Computed values

Hf1 O6 Pb2 Sn1 [P4/mmm] was studied in DFT (PBE), where its hole eff. mass (directional harmonic avg.) equals 1.742 mₑ.
Co1 Li1 O1 Se1 [R3m] (at 1.5 GPa) was studied in DFT (PBEsol), where its relative volume change equals -2.977 %.
Within r2SCAN+rVV10, Al1 Mo1 Os2 [Fm-3m] is found to have an elastic constant C44 of 155.2 GPa, a ν (Hill average) of 0.311, a polycrystalline P-wave velocity of 5.703 km s⁻¹, a transverse sound velocity vt of the polycrystalline aggregate of 2.989 km s⁻¹ and a θD from elastic constants of 411.1 K.
β-GaS [P63/mmc] was studied in PBE+D3 (remark: without LO-TO splitting), where its top zone-centre optical mode equals 365 cm-1. As measured, GaS (P63/mmc) has a highest zone-centre phonon of 360.7 cm⁻¹ (β, 298 K, A1g mode, Raman).
Cr1 O4 V1 [Imma] was studied in DFT (PBE), where its total magnetic moment per atom equals 0.50 μ_B/atom.
Within r2SCAN meta-GGA, MgZnO2 [Pmm2] (Pmm2 order) is found to have a V/N of 11.8 Å^3/atom.
Co3 Fe2 Ni3 [P4mm] (+3% biaxial strain in the (001) plane) was studied in MACE-MPA-0 (machine-learned potential), where its ΔE vs. the undeformed cell equals 10.34 meV per atom and its average in-plane stress (tensile positive) equals 4.591 GPa.
Within DFT (PBE), Li1 Na1 Nb1 O6 Ta1 [R3] is found to have a calculated band gap Eg of 3.31 eV.
Within PET-OMat-S (machine-learned potential), Cs2PbSnI6 [P4/m] is found to have a V/N of 49.7 Å^3/atom.
Ge7Se6Te [C2/m] (at 4.5 GPa) was studied in r2SCAN meta-GGA, where its V/N equals 21.3 Å^3/atom.
Within PBE+U, cubic SrTiO3 is found to have a V/N of 12.3 Å^3/atom. In the lab, it shows a volume of 11.85 Å³/atom (diffraction).
Nb1 O2 [Imma] was studied in DFT (PBEsol), where its calculated band gap Eg equals 0.00 eV. Experimentally, Nb1 O2 (I41/a) has a band gap of 0.88 eV.
Within Tersoff (force field), ordered Si0.5Ge0.5 [R3m] (+0.5% biaxial strain in the (0001) plane) is found to have a V/N of 21.4 Å^3/atom.
Within DFT-LDA, Ca2 Cd1 Sb1 [Amm2] is found to have a transverse sound velocity vt of the polycrystalline aggregate of 2.437 km s⁻¹ and a θD from elastic constants of 265.4 K.
As1 Ba1 Cd1 F1 [P4/nmm] was studied in DFT (PBEsol), where its hole eff. mass (directional harmonic avg.) equals 0.350 mₑ.
Within HSE06@PBE, Ba1 S2 Sn1 [P2_1/c] (-1% uniaxial strain along [010]) is found to have a calculated band gap Eg of 2.35 eV. In the lab, unstrained Ba1 S2 Sn1 (monoclinic, P21/c) shows a band gap of 2.4 eV.
Ag1 Cs2 F6 Sc1 [Fm-3m] (on the lattice of Cs2AgGaF6) was studied in DFT (PBE), where its compression modulus equals 56 GPa.
Within PBE+D3(BJ), La5AgPb3 [P63/mcm] (+2.4% biaxial strain in the (10-10) plane, other dimensions held) (remark: doubtful) is found to have a density of electronic states g(E) within roughly 0.4 eV on either side of the Fermi level of 0.962 states/eV per atom.
Within vdW-DF-cx, Ba2 S3 [I4_1md] (+4.5% uniaxial strain along [001]) is found to have a V/N of 28.5 Å^3/atom.
MgGeO2 [C2/m] was studied in GLLB-SC (remark: doubtful: the k-points may have missed a band edge, or a crossing of bands), where its average electron effective mass equals 0.60 mₑ.
Within HSE06@PBE, ordered Ge0.5Si0.5O2 [P2_1/c] is found to have a calculated band gap Eg of 4.96 eV.
Cd1 Fe1 O1 S1 [R3m] was studied in DFT (PBE), where its total magnetic moment per atom equals 0.94 μ_B/atom.
Within DFT (PBEsol), ordered Hf0.75Ti0.25O2 [P-4m2] is found to have a density ρ of 9.353 g/cm³, an average distance from each atom to its closest neighbor of 2.017 Å, a cell parameter a of 3.512 Å, a c of 10.24 Å and an avg. NN distance at the Ti site (4 neighbors) of 1.980 Å.
Within MACE-MPA-0+D3(BJ) (machine-learned potential), NaAg2PS4 [P-42c] is found to have a max. Γ phonon freq. (computed cell) of 522.5 cm-1 and an energy relative to the ordered I-42m structure of 53.36 meV per atom.
Ge2 Sn1 Te3 [Cm] (-2% biaxial strain in the (100) plane) was studied in HSE06@PBE, where its calculated band gap Eg equals 0.29 eV.
NbWRu2O8 [P2/m] (+1.6% biaxial strain in the (100) plane, other dimensions held) was studied in DFT (PBE), where its calculated band gap Eg equals 0.00 eV.
Ba1 Hf4 O12 Pb1 Sr2 [I4/mmm] (at 5 GPa) was studied in DFT (PBE), where its relative volume change equals -2.898 %.
Within DFT (PBE), Mn2AlB2 MAB phase (-1.6% uniaxial strain along [100]) is found to have a total magnetic moment per atom of 0.17 μ_B/atom.
argutite (GeO2) (+1% biaxial strain in the (001) plane) was studied in PET-MAD-S 1.6 (machine-learned potential), where its V/N equals 9.4 Å^3/atom. As measured, unstrained GeO2 (P42/mnm) has a volume of 9.21 Å³/atom (diffraction).
rocksalt AgCl was studied in MS2, where its V/N equals 21.2 Å^3/atom. As measured, it has a volume of 21.33 Å³/atom (diffraction).
Within AM05, L12 YPt3 is found to have a V/N of 16.7 Å^3/atom. As measured, YPt3 (Pm-3m) has a volume of 16.84 Å³/atom (diffraction).
Within DFT (PBE), HfZrN2 [C2/m] (+1% uniaxial strain along [100]) is found to have a cell parameter a of 10.81 Å, a lattice parameter b of 3.217 Å, a c of 11.17 Å, a density ρ of 10.34 g/cm³, an average distance from each atom to its closest neighbor of 2.264 Å and a minimum distance from N to its nearest neighbors of 2.249 Å.